Calculated properties

Within PBE, In4PAs3 (space group Pmm2) (+2.4% (001) biaxial strain) is found to have a length of lattice vector a of 4.440 Å, a b-axis length of 8.894 Å, a unit-cell edge length c of 5.961 Å, a density of 5.045 g/cc, a mean NN distance of 2.654 Å and a shortest P–neighbor distance in the first coordination shell of 2.614 Å.

Ti4Mo2AlSn (space group R-3m) was studied in optB86b-vdW, where its volume per atom equals 16.3 Å³/atom.

Within PET-OMat-S (machine-learned potential), L10 PdHg (remark: without LO-TO splitting) is found to have a maximum zone-center phonon frequency (no LO-TO splitting) of 148 cm-1.

SiGe (space group P-3m1) was studied in PET-MAD-S 1.6 (machine-learned potential), where its volume per atom equals 21.4 Å³/atom.

AuGeN (space group P63mc) was studied in PBE (remark: doubtful), where its unit-cell edge length c equals 12.42 Å.

Ba2HgZnO4 (space group P4/mmm) was studied in PBE+D3, where its compression modulus equals 52 GPa.

Within LDA, bismuth antimonide (space group F-43m) is found to have a volume per atom of 42.5 Å³/atom.

Within PBEsol, Nb5B2Si (space group I4/mcm) is found to have an electronic DOS in a window of about ±0.4 eV centered on the Fermi energy of 0.395 states/eV per atom.

Within PBE, NbW3Si8 (space group C2/m) is found to have an electronic DOS in a window of about ±0.4 eV centered on the Fermi energy of 0.218 states/eV per atom.

Within MACE-MPA-0 (machine-learned potential), tin(IV) oxide (space group Pbca) is found to have a volume per atom of 13.1 Å³/atom. In experiments on SnO2 (P42/mnm), the volume is 11.92 Å³/atom (diffraction).

2H-CuAlO2 (space group P63/mmc) was studied in PET-MAD-S 1.6 (machine-learned potential), where its Voigt–Reuss–Hill shear modulus equals 93.02 GPa, its Young's modulus (Voigt–Reuss–Hill average) equals 237.8 GPa, its C11 equals 307.9 GPa, its C12 equals 77.76 GPa, its C13 equals 78.52 GPa and its C33 equals 581.2 GPa.

Within HSEsol, InPb2BiO6 (space group Fm-3m) is found to have a computed direct band gap of 0.902 eV.

Within PBE, MnFe2 (space group Cmmm) ((001) plane strained biaxially by +1.5%, remaining dimensions unchanged) is found to have a mean NN distance of 2.446 Å, a shortest Mn–neighbor distance in the first coordination shell of 2.434 Å and a longest Mn bond length in the first coordination shell of 2.891 Å.

Within HSE06@PBE, antifluorite dipotassium selenide is found to have a computed direct band gap of 3.154 eV.

Pt5PdGe2Si (space group Amm2) was studied in PBEsol, where its volume per atom equals 14.8 Å³/atom.

WMo3S8 (space group Pmm2) was studied in GLLB-SC (remark: doubtful), where its CBM effective mass equals 0.75 m_0.

A freestanding sheet of ferrous chromate was studied in PBE+U, where its magnetization M equals 1.00 μB/atom.

Within LDA, rutile magnesium difluoride (initial symmetry Pnnm) is found to have an energy relative to the rutile phase of 0.000 meV atom⁻¹.

Ga8Se7S (space group P3m1) was studied in PBE+D3(BJ), where its CBM effective mass equals 0.12 m_0.

CuPt-ordered InGaAs2 (space group R3m) (+1% (0001) biaxial strain) was studied in PET-OMAD-S (machine-learned potential), where its lowest zone-centre optic mode frequency (negative when imaginary) equals 45.31 cm-1.

Pt4GeSi3 (space group Pm) (+2.4% (100) biaxial strain) was studied in PBE, where its electronic DOS in a window of about ±0.2 eV centered on the Fermi energy equals 0.286 states/eV per atom, its energy difference ΔE with respect to the unstrained lattice equals 13.31 meV atom⁻¹ and its average in-plane stress (tensile positive) equals 5.399 GPa.

Within GFN1-xTB (tight binding), carborundum (space group Pmm2) (+1.2% (010) biaxial strain) is found to have an electronic DOS in a window of about ±0.2 eV centered on the Fermi energy of 0.210 states/eV per atom, an energy difference ΔE with respect to the unstrained lattice of 3.227 meV atom⁻¹ and an average in-plane stress (tensile positive) of 3.704 GPa.

HfSnO4 (space group P-4m2) (with the lattice vectors of HfTiO4) was studied in HSE06, where its computed direct band gap equals 3.903 eV.

Within SevenNet-0 (machine-learned potential), TaNbO4 (space group Pmmm) is found to have a lowest zone-centre optic mode frequency (negative when imaginary) of 48.33 cm-1.

Within PBE+D3(BJ), GaAlSb2 (space group Cm) (under +1.12% shear between [100] and [010]) is found to have an electronic DOS in a window of about ±0.2 eV centered on the Fermi energy of 0.392 states/eV per atom and a mean carrier speed at the Fermi energy of 9.142 10⁵ m/s.

Within LDA, MoAg (space group P-6m2) is found to have a density of 10.91 g/cc, a mean NN distance of 2.720 Å, a length of lattice vector a of 2.720 Å, a unit-cell edge length c of 4.840 Å and an average of the 12 shortest interatomic distances from the Ag site of 2.802 Å.

cubic strontium zirconium trioxide (space group Pm-3m) was studied in PBEsol, where its Voigt–Reuss–Hill shear modulus equals 94.50 GPa, its Young's modulus (Voigt–Reuss–Hill average) equals 238.0 GPa, its C11 equals 343.3 GPa, its C12 equals 75.44 GPa and its C44 equals 74.61 GPa. In the lab, SrZrO3 (perovskite, Pnma) shows a Young's modulus of 169.5 GPa (ceramic, pressureless sintered, nanoindentation).

CoFeNi2 (space group P4mm) was studied in PBE, where its electronic DOS in a window of about ±0.2 eV centered on the Fermi energy equals 0.999 states/eV per atom, its mean carrier speed at the Fermi energy equals 2.866 10⁵ m/s, its spin polarization near the Fermi level equals -66.05 % and its highest spin moment of any atom equals 2.612 Bohr magnetons.

Within HSE06, a sheet of BN is found to have a computed direct band gap of 6.122 eV.

PrNiGe (space group Pnma) was studied in PBE, where its length of lattice vector a equals 7.315 Å, its b-axis length equals 4.381 Å and its unit-cell edge length c equals 7.311 Å.

Within PBEsol, Cs4SnGeBr12 (space group R-3m) (under +3.38% shear between [1-100] and [0001]) (remark: doubtful) is found to have a hole conductivity effective mass (directional harmonic mean) of 1.210 m_0.

Cd3InGaO6 (space group R3m) was studied in SevenNet-l3i5 (machine-learned potential), where its volume per atom equals 14.9 Å³/atom.